DFT results

triclinic SbAsTe3 (space group #1) was studied in DFT-PBEsol, where its volume equals 31.1 Å³ per atom.

Experiment gives unstrained NiMn (Pm-3m) a volume of 13.23 Å³/atom (diffraction). B2 NiMn (space group Pm-3m) (-0.5% biaxial strain in the (001) plane) was studied in DFT (r2SCAN), where its volume equals 12.5 Å³ per atom.

Within MEAM (force field), rhombohedral NiCoMn5 (space group #160) (biaxial ε∥ = +2%, (0001) plane) is found to have a volume of 12.3 Å³ per atom.

Within DFT (r2SCAN), Co5Ni3 (space group Cmmm) (+0.75% uniaxial strain along [100]) is found to have a volume of 10.6 Å³ per atom.

Within PET-OMAD-S (machine-learned potential), AgSnSb (space group P3m1) (+0.5% biaxial strain in the (0001) plane) is found to have a volume of 24.3 Å³ per atom.

Within MACE-MPA-0 (machine-learned potential), monoclinic Sn3Ge3S2Te4 (space group #6) is found to have a volume of 28.8 Å³ per atom.

InB6N4As3 (space group Imm2) (-0.8% biaxial strain in the (010) plane) was studied in DFT (r2SCAN), where its volume equals 10.2 Å³ per atom.

cubic HfCa6S8 (space group #225) ([111] axis strained uniaxially by -3%) was studied in DFT-PBEsol, where its volume equals 23.0 Å³ per atom.

Experimentally, C20H8Cl4N2 (P21/c) at ambient pressure has a volume of 11.88 Å³/atom (150 K, diffraction). monoclinic C20H8Cl4N2 (space group #14) (pressure: 1 GPa) was studied in rVV10, where its volume equals 10.9 Å³ per atom.

cubic CuSbF6 (space group #225) was studied in SCAN+rVV10, where its volume equals 16.0 Å³ per atom.

Within EAM (force field), orthorhombic Pd6FeMg (space group #63) is found to have a volume of 15.0 Å³ per atom.

hexagonal SnSiMn6Ge4 (space group #191) was studied in MACE-MPA-0 (machine-learned potential), where its volume equals 15.3 Å³ per atom.

Measurements on C28H16S2 (P21/c) at ambient pressure find a volume of 10.14 Å³/atom (113 K, diffraction). monoclinic C28H16S2 (space group #14) (pressure: 4.5 GPa) was studied in HSE06+D3(BJ), where its volume equals 8.3 Å³ per atom.

Within MACE-MPA-0 (machine-learned potential), cubic Ru2Y2O7 (space group #227) (biaxial ε∥ = -2%, (001) plane) is found to have a volume of 12.0 Å³ per atom.

orthorhombic SnAlLiSc (space group #47) was studied in HSE12s, where its volume equals 19.0 Å³ per atom.

trigonal SbS (space group #164) (biaxial ε∥ = +0.5%, (0001) plane) was studied in r²SCAN+D3(BJ), where its volume equals 25.7 Å³ per atom.

Experiment gives unstrained Co2UGe2 (I4/mmm) a volume of 15.81 Å³/atom (diffraction). Within DFT (r2SCAN), tetragonal Co2UGe2 (space group #139) (biaxial ε∥ = +2.4%, (001) plane) (remark: doubtful) is found to have a volume of 16.4 Å³ per atom.

Within DFT (r2SCAN), tetragonal BiFeCu (space group #129) is found to have a volume of 17.6 Å³ per atom.

Experiment gives InN (P63mc) a volume of 15.39 Å³/atom (diffraction). Within DFT-PBEsol, InN (space group P63/mmc) is found to have a volume of 12.9 Å³ per atom.

Ba3Sr5Ti8O24 (space group P4/mmm) was studied in DFT (r2SCAN), where its volume equals 12.3 Å³ per atom.

Within DFT (LDA), orthorhombic Li4MgP2 (space group #65) is found to have a volume of 15.8 Å³ per atom.

monoclinic ZrHfSi4C6 (space group #8) (biaxial ε∥ = +1%, (001) plane) was studied in DFT (r2SCAN), where its volume equals 12.2 Å³ per atom.

Within DFT-PBEsol, rhombohedral Hg2Cd3SSe4 (space group #160) ([0001] axis strained uniaxially by +2%) is found to have a volume of 28.0 Å³ per atom.

orthorhombic HgCa3 (space group #63) was studied in DFT (r2SCAN), where its volume equals 35.4 Å³ per atom.

Within SCAN, cubic PbPt7 (space group #225) is found to have a volume of 15.7 Å³ per atom.

orthorhombic Ga2CoO6 (space group #58) was studied in DFT-PBEsol, where its volume equals 10.1 Å³ per atom.

Within PET-OMAD-S (machine-learned potential), Ba4Hf3O10 (space group I4/mmm) (-1% uniaxial strain along [001]) is found to have a volume of 15.1 Å³ per atom.

orthorhombic IrBaK2O5 (space group #71) (pressure: 2 GPa) was studied in DFT (r2SCAN), where its volume equals 15.5 Å³ per atom.

rhombohedral GaBP2 (space group #160) was studied in revTPSS, where its volume equals 15.8 Å³ per atom.

Within DFT (r2SCAN), monoclinic Ni2BC (space group #6) is found to have a volume of 8.0 Å³ per atom.

Within DFT (r2SCAN), trigonal ZrHfSi2C4 (space group #156) is found to have a volume of 13.2 Å³ per atom.

Within hybrid DFT (HSE06), hexagonal PdSrO3 (space group #194) is found to have a volume of 13.5 Å³ per atom.